{"formula": "platinum(IV) selenide", "case": "2D form, uniaxial strain of +2% in the sheet plane, transverse to the shortest primitive vector", "xc": "HSE06@PBE", "theoretical minimum vertical band gap [eV]": 2.000}
{"formula": "tetragonal BiOCl", "sg": "P4/nmm", "xc": "PBEsol0", "theoretical energy gap [eV]": 4.23, "experimental value": "band gap 3.19 eV"}
{"formula": "In2GaAlO6", "sg": "P-6m2", "case": "(0001) in-plane biaxial strain of +1%, no out-of-plane cell relaxation", "xc": "rSCAN", "theoretical energy gap [eV]": 2.00}
{"formula": "3R-WS2", "sg": "R3m", "xc": "GFN1-xTB (tight binding)", "remark": "without LO-TO splitting", "maximum zone-center phonon frequency (no LO-TO splitting) [cm^-1]": 445, "experimental value": "WS2 (P63/mmc): highest zone-centre phonon 438 cm⁻¹ (at 300 K, by infrared reflectance, on a pressed pellet)"}